First-principles data

SnGe2SiS8 in P-4 by AM05 (remark: doubtful: it includes the strain energy of another functional's geometry) → E_f -0.4 eV atom⁻¹
Cd2Sn2S3Se in R3m by optB88-vdW → lowest q = 0 optical phonon frequency ν_opt (minus sign if imaginary) 47.36 cm^-1
MnPt4 in I4/m by DFT (r2SCAN) (remark: not the ground state) → density of states N(E) averaged over approximately E_F ± 0.2 eV 0.875 states/eV per atom, spin polarization ratio near the Fermi energy -2.26 %, maximum spin magnetic moment on a single atom 4.188 Bohr magnetons
Ga5P4As in R3m by B1WC → calculated E_g (direct) 2.267 eV [observed: GaP0.8As0.2 (alloy, F-43m): smallest direct gap = 2.44 eV (polycrystal, 1e+17 carriers per cm³, 300 K, electroreflectance)]
TaPt2 in Cmcm by DFT (LDA) → atomic volume 16 A^3/atom [observed: volume = 15.90 Å³/atom (diffraction)]
VCo3Ga2 in P4/mmm by hybrid DFT (HSE06) → lowest q = 0 optical phonon frequency ν_opt (minus sign if imaginary) 104.8 cm^-1
Mg4SeTe3 in R3m, -2.4% biaxial strain in the (0001) plane, other dimensions held by DFT (r2SCAN) → mean nearest-neighbour (NN) spacing 2.670 Å, minimum first-shell distance around Te 2.728 Å, longest Te–neighbour distance in the first coordination sphere 2.761 Å
BaSrAlNbO6 in F-43m by PET-OMat-S (machine-learned potential) → modulus of rigidity (Hill average) 95.84 GPa, Young's modulus E in the Hill approximation 239.9 GPa, highest Gamma-point phonon wavenumber of the calculated cell 763.3 cm^-1, Poisson's ratio (Voigt–Reuss–Hill average) 0.251, longitudinal wave speed c_L in a polycrystal 7.080 km s⁻¹, aggregate shear-wave velocity V_S 4.080 km s⁻¹
ScCu4Cd in F-43m, -1.2% biaxial strain in the (110) plane by DFT (r2SCAN) (remark: without LO-TO splitting) → maximum zone-center phonon frequency (no LO-TO splitting) 315 cm^-1
RbC2N2Br in C2/m, -2.25% biaxial strain in the (001) plane by EV93 → direction-averaged optical dielectric constant 2.252, long-wavelength index of refraction (isotropic average) 1.501
Cs3KAu2AsP in Pm, -2% biaxial strain in the (001) plane by hybrid DFT (HSE06) → calculated E_g (direct) 1.448 eV
SrCO3 in R3m by PBE0-1/3 → lowest q = 0 optical phonon frequency ν_opt (minus sign if imaginary) 97.73 cm^-1
NaCd2InSe2S2 in Fmm2 by r²SCAN+D3(BJ) (remark: doubtful: it includes the strain energy of another functional's geometry) → E_f -0.9 eV atom⁻¹
In5P2As2Sb in Imm2 by r²SCAN0+SOC → calculated E_g (direct) 1.086 eV
Si in Ia-3, at 8 GPa by modified Tersoff (force field) → atomic volume 17 A^3/atom [observed: Si (Ia-3) at ambient pressure: volume = 18.26 Å³/atom (diffraction)]
Hf3TiC4 in P4/mmm by DFT (r2SCAN) → phonon contribution to the basal-plane electrical resistivity at 300 K 20.51 μΩ-cm, phonon-limited resistivity along the c axis at 300 K 16.93 μΩ-cm, electron-phonon coupling strength λ 0.228, electron mean free path λ (300 K) 17.80 nm
β-Ti3Au in Pm-3n by DFT (r2SCAN) → electron-phonon coupling strength λ 0.417, electron mean free path λ (300 K) 3.351 nm
Ca3GeO in Imma by HSEsol+SOC → atomic volume 20 A^3/atom [observed: Ca3GeO (Pm-3m): volume = 21.14 Å³/atom (diffraction)]
Ti2VZn in P4/mmm by MACE-MPA-0 (machine-learned potential) → bulk modulus B_0 99 GPa
Ru2AuAl3 in Cmmm by r²SCAN-L (remark: doubtful: it includes the strain energy of another functional's geometry) → E_f -0.6 eV atom⁻¹
ZrIn2Ga in I4/mmm by WC → density of states N(E) averaged over approximately E_F ± 0.2 eV 0.310 states/eV per atom, average Fermi velocity 7.031 10⁵ m/s
CuAl5 in P-3m1, on the lattice of AgAl5 by r²SCAN+SOC → density of states N(E) averaged over approximately E_F ± 0.2 eV 0.396 states/eV per atom
TaNb2HfN4 in Pmm2, on the lattice of TaNb2VN4 by DFT-PBEsol → density of states N(E) averaged over approximately E_F ± 0.2 eV 0.341 states/eV per atom
HfSi2Ge3N8 in C2/m by DFT-PBEsol → longitudinal wave speed c_L in a polycrystal 8.084 km s⁻¹, aggregate shear-wave velocity V_S 4.798 km s⁻¹, Debye temperature from elastic constants 734.5 K